{"formula": "ordered KLi2Sb0.5As0.5", "sg": "Pmm2, No. 25", "case": "under biaxial strain of +0.75% in the (001) plane", "xc": "HSE06", "calculated bandgap [eV]": 1.3}
{"formula": "CuP2CrSe6", "sg": "C2", "xc": "r2SCAN+rVV10", "calculated bandgap [eV]": 0.6}
{"formula": "C14H14N4O4", "sg": "P-1, No. 2", "case": "at a pressure of 0.5 GPa", "xc": "HSE06+D3", "calculated bandgap [eV]": 3.1}
{"formula": "C2H12Ga2N2", "sg": "P2_1/c, No. 14", "xc": "HSE06+D3(BJ)", "calculated bandgap [eV]": 6.0}
{"formula": "CuV3O8 (copper vanadium oxide)", "sg": "C2/m, No. 12", "case": "under biaxial strain of -0.5% in the (010) plane", "xc": "HSE06", "remark": "doubtful", "calculated bandgap [eV]": 2.3}
{"formula": "RbCdSbCl6", "sg": "P312, No. 149", "xc": "PBEsol", "calculated bandgap [eV]": 3.4}
{"formula": "intermetallic Ag2In2GaSn3", "sg": "C222, No. 21", "case": "under biaxial strain of -1% in the (100) plane", "xc": "PBEsol", "calculated bandgap [eV]": 0.0}
{"formula": "La2CoCuGe2 (lanthanum cobalt copper germanide)", "sg": "P-6m2, No. 187", "xc": "r2SCAN", "calculated bandgap [eV]": 0.0}
{"formula": "Mg5Be2Se3Te4", "sg": "R3m, No. 160", "xc": "HSE06", "calculated bandgap [eV]": 2.5}
{"formula": "NiB2SiO6", "sg": "R-3", "xc": "TPSS", "calculated bandgap [eV]": 2.3}
{"formula": "CrRh2Se4", "sg": "C2/m", "case": "spins up-up-down", "xc": "HSE06", "calculated bandgap [eV]": 0.0}
{"formula": "W2MoS4Te2", "sg": "P3m1, No. 156", "xc": "HSE06+D3(BJ)", "calculated bandgap [eV]": 0.3}
{"formula": "W2Mo2NbCrC6", "sg": "Cm", "case": "-3.6% biaxial strain in the (001) plane, other dimensions held", "xc": "HISS", "calculated bandgap [eV]": 0.0}
{"formula": "InAlS3 (indium aluminum sulfide)", "sg": "R3c, No. 161", "case": "under biaxial strain of -1% in the (0001) plane", "xc": "GW (G₀W₀@PBE)", "calculated bandgap [eV]": 2.7}
{"formula": "ScAlGe (scandium aluminum germanide)", "sg": "Cmcm, No. 63", "xc": "r2SCAN", "calculated bandgap [eV]": 0.0}
{"formula": "Li8ZrSnO8 (lithium zirconium tin oxide)", "sg": "Amm2, No. 38", "xc": "DD-RSH-CAM", "calculated bandgap [eV]": 6.9}
{"formula": "intermetallic Fe7Ni", "sg": "Pmmm, No. 47", "case": "(001) in-plane biaxial strain of -2.25%, no out-of-plane cell relaxation", "xc": "optPBE-vdW", "calculated bandgap [eV]": 0.0}
{"formula": "ordered Hf0.75Zr0.25Fe", "sg": "P4/mmm, No. 123", "case": "applied [110]–[001] shear of +3.38%", "xc": "LAK", "calculated bandgap [eV]": 0.0}
{"formula": "ruthenium", "case": "under biaxial strain of +1.6% in the (0001) plane", "experiment": "unstrained Ru (hexagonal, P63/mmc): band gap 0 eV (a metal, no gap)", "xc": "GW (G₀W₀@PBEsol)", "calculated bandgap [eV]": 0.0}
{"formula": "intermetallic Zr2FeIn3", "sg": "P6_3/mmc, No. 194", "case": "same cell size and shape as Zr2FeAl3", "xc": "LDA+SOC", "calculated bandgap [eV]": 0.0}
{"formula": "ordered Hf0.5Zr0.5Fe2", "sg": "P-3m1, No. 164", "case": "same cell size and shape as HfTiFe4", "xc": "PBEsol+DMFT", "calculated bandgap [eV]": 0.0}
{"formula": "Ti2CrCN2", "sg": "Fmm2, No. 42", "xc": "HSE06", "calculated bandgap [eV]": 0.0}
{"formula": "Ga2AlN3 (gallium aluminum nitride)", "sg": "P3m1, No. 156", "case": "(0001) in-plane biaxial strain of +2%, no out-of-plane cell relaxation", "experiment": "Ga2AlN3 (alloy, P63mc): band gap 4.09 eV (film, photoluminescence peak)", "xc": "r2SCAN", "calculated bandgap [eV]": 2.7}
{"formula": "La4IrO7", "sg": "C2/m", "case": "-4.5% uniaxial strain along [010]", "xc": "BEEF-vdW", "calculated bandgap [eV]": 0.0}